Calculated properties

We ran G0W0@PBE on orthorhombic ZnTmCsTe₃ [Cmcm] (at the r2SCAN+rVV10 geometry) (remark: 4f levels left out) and found that its theoretical direct gap Eg^dir is 2.50 eV. When orthorhombic perovskite PbSrO₃ is calculated with r2SCAN+D3, the theoretical direct gap Eg^dir is 1.03 eV. In the lab, PbSrO3 (Pnma) shows a band gap of 1.76 eV (optical). We ran HSE06, corrected for spin-orbit coupling on SrMgSnSe4 [Fdd2] and found that its theoretical direct gap Eg^dir is 2.76 eV. When monoclinic Nb₂K₃AsSe₁₁ [Cc] is calculated with r2SCANh, the theoretical direct gap Eg^dir is 2.08 eV. When tetragonal VNdO₄ [I4₁/amd] is calculated with r2SCAN+rVV10 (remark: 4f levels left out), the theoretical direct gap Eg^dir is 3.37 eV. Experiment gives it a band gap of 3.72 eV (zircon, single crystal, optical absorption). When magnetite (Fe₃O₄) [Fd3̄m] is calculated with r2SCANh, the theoretical direct gap Eg^dir is 0.28 eV. We ran hybrid DFT (HSE06) on CsCl-type TlBr [Pm3̄m] and found that its theoretical direct gap Eg^dir is 2.68 eV. Experimentally, it has a smallest direct gap of 3.02 eV. We ran HISS on orthorhombic PdI₂O₆ [Pbca] (at the r2SCAN+rVV10 geometry) and found that its theoretical direct gap Eg^dir is 4.04 eV.